PbBiCu4FeS6 (Pmc21): theory against experiment

### Volume
| source | value | notes |
|---|---|---|
| DFT-r2SCAN | 19.26 Å³/atom | calculated |
| measured | 19.46 Å³/atom | diffraction |

### Density
| source | value | notes |
|---|---|---|
| DFT-r2SCAN | 6.09 g/cm³ | calculated |
| measured | 6.06 g/cm³ | miharaite, calculated from X-ray cell |
| measured | 6.04 g/cm³ | miharaite, calculated from X-ray cell |